Computed values

* Fe3Pt6MnNi2 (No. 12): DFT-r2SCAN (remark: not the ground state) K0 213 GPa
* Zn2NH (No. 166): DFT (LDA) ΔHf 0.20 eV atom⁻¹
* CrTiSi3C5 (No. 156): r2SCAN+rVV10 maximum local spin moment 1.803 μ_B
* D03 Mg3Y (Fm-3m): DFT-PBEsol average DOS within approximately ±0.2 eV of the Fermi level 0.469 states/eV per atom, average Fermi velocity 6.215 10⁵ m/s, intraband plasma frequency ωp (isotropic average) 4.586 eV, direction-averaged ρλ 14.79 10⁻¹⁶ Ω m²
* Pb4MgSe5 (No. 166): DFT-r2SCAN ΔHf -0.81 eV atom⁻¹
* Pd4Ag (No. 12): PBEsol+DMFT largest screened d-shell local moment in the paramagnetic phase 0.135 μ_B, maximum equal-time d-shell moment 0.710 μ_B, effective mass enhancement 1.245
* Au2AgSn2 (No. 164): r2SCAN+D3(BJ) average DOS within approximately ±0.2 eV of the Fermi level 0.326 states/eV per atom
* Ta2V3 (Fmmm): r2SCAN+SOC volume per atom 15.3 Å^3/atom
* cubic ZnO2, under biaxial strain of -1.5% in the (001) plane: DFT-r2SCAN wavenumber of the lowest-lying optical phonon at the Brillouin zone centre (negative if imaginary) 125.4 cm⁻¹, ε∞ (isotropic average) 3.788, static refractive index n(0) averaged over directions 1.946
* AgCuAl2Se4 (No. 121): PET-OMAD-S (machine-learned potential) G_VRH 22.15 GPa, Hill-averaged Young's modulus 59.63 GPa, elastic modulus C11 82.70 GPa, elastic modulus C12 56.94 GPa, elastic modulus C13 54.41 GPa, elastic modulus C33 85.12 GPa
* ordered Zn0.5Mg0.5Se0.25Te0.75 (No. 160), ε_[11-20] = -1%, uniaxial: DFT-r2SCAN volume per atom 29.2 Å^3/atom
* ordered WNbSi3.5Ge0.5 (No. 107): DFT-r2SCAN volume per atom 14.2 Å^3/atom
* HfN2O6F2 (No. 164): r2SCAN+D3(BJ) ΔHf -1.02 eV atom⁻¹
* TlHGeF6 (P1): DFT-HSE06 computed minimum direct band gap 6.415 eV
* SnGe2SiTe8 (P-4): HISS (remark: doubtful: it relaxed to a cell whose proportions differ from the given one's by over 8%) computed minimum direct band gap 1.466 eV, harmonic average of the effective mass of holes over crystal directions 0.388 m_0
* AlCo3Pt2 (No. 10): DFT-PBEsol K0 215 GPa
* Cd2SnSe3S (No. 8): DFT-r2SCAN ΔHf -0.62 eV atom⁻¹
* CuAg2C3N3S3 (No. 8), under biaxial strain of +1.2% in the (001) plane: DFT-HSE06 computed electronic band gap 3.23 eV
* ordered LiGa0.5Al0.5O2 (No. 82): PET-MAD-S 1.6 (machine-learned potential) elastic modulus C44 85.70 GPa, ν_VRH 0.275, longitudinal sound velocity vl (polycrystalline) 7.035 km/s, S-wave velocity of the polycrystalline material 3.917 km/s, Debye temperature ΘD from the average sound velocity 595.3 K
* WPd2In (No. 123): DFT-PBEsol (remark: without LO-TO splitting) highest phonon wavenumber at q = 0 (without LO–TO splitting) 177 cm⁻¹
* Si (Ia-3), -2.4% biaxial strain in the (001) plane: SCAN volume per atom 17.5 Å^3/atom [experiment: unstrained Si (Ia-3): volume = 18.26 Å³/atom (diffraction)]
* Ca2MgO3 (Immm): MACE-MPA-0 (machine-learned potential) volume per atom 12.7 Å^3/atom
* FeCoPt2 (No. 123): MVS average DOS within approximately ±0.4 eV of the Fermi level 0.643 states/eV per atom, spin polarisation near the Fermi level -59.80 %, maximum local spin moment 3.287 μ_B
* In2Si4O11 (No. 2): rVV10 (remark: without LO-TO splitting) highest phonon wavenumber at q = 0 (without LO–TO splitting) 1011 cm⁻¹